First-principles data

When zincblende cadmium sulphide is calculated with r2SCAN meta-GGA, the cell volume per atom is 25 Å^3/atom. Experimentally, CdS (F-43m) has a volume of 24.81 Å³/atom (diffraction).
We ran AM05 on Si4GeSn3 (P2) (uniaxially strained by +1.2% along [001]) and found that its cell volume per atom is 26 Å^3/atom.
We ran r2SCAN meta-GGA on RuCu2Ag (F-43m) and found that its cell volume per atom is 14 Å^3/atom.
When AlGaN2 (P4/nmm) (2 + 2 superlattice) is calculated with PET-OMAD-S+D3(BJ) (machine-learned potential), the cell volume per atom is 9 Å^3/atom.
We ran r²SCAN+rVV10 on Ta5W (P4/mmm) and found that its cell volume per atom is 17 Å^3/atom.
When IrPb (P63/mmc) is calculated with GGA-PBEsol, the cell volume per atom is 21 Å^3/atom. In experiments on IrPb (P63/mmc), the volume is 19.21 Å³/atom (diffraction).
We ran SevenNet-0 (machine-learned potential) on YV2Sn2 (I4/mmm) and found that its cell volume per atom is 22 Å^3/atom.
When TiTa2W (P4/mmm) is calculated with DFT-LDA, the cell volume per atom is 16 Å^3/atom.
When Au2Ag3 (I4/mmm) (under an applied pressure of 3 GPa) is calculated with r²SCAN-L, the cell volume per atom is 18 Å^3/atom.
When In4Al4PAs7 (R3m) is calculated with PET-MAD-S 1.6 (machine-learned potential), the cell volume per atom is 25 Å^3/atom.
When AgGePSe (R3m) is calculated with OFR2, the cell volume per atom is 23 Å^3/atom.
We ran GGA-PBEsol on RhAl3 (P4/nmm) and found that its cell volume per atom is 15 Å^3/atom.
We ran GGA-PBEsol on Sr2PbO4-type cadmium stannate (uniaxially strained by +2.25% along [001]) and found that its cell volume per atom is 13 Å^3/atom. As measured, unstrained Cd2SnO4 (Pbam) has a volume of 12.51 Å³/atom (diffraction).
When magnesium selenate (I-4) is calculated with r²SCAN+D3(BJ), the cell volume per atom is 18 Å^3/atom.
When Al5P3As2 (R3m) (ε_biax = -2.4% in the (0001) plane) is calculated with r²SCAN-L, the cell volume per atom is 21 Å^3/atom.
We ran rev-vdW-DF2 on InGaPAs (R3m) (-3% biaxial strain in the (0001) plane) and found that its cell volume per atom is 24 Å^3/atom.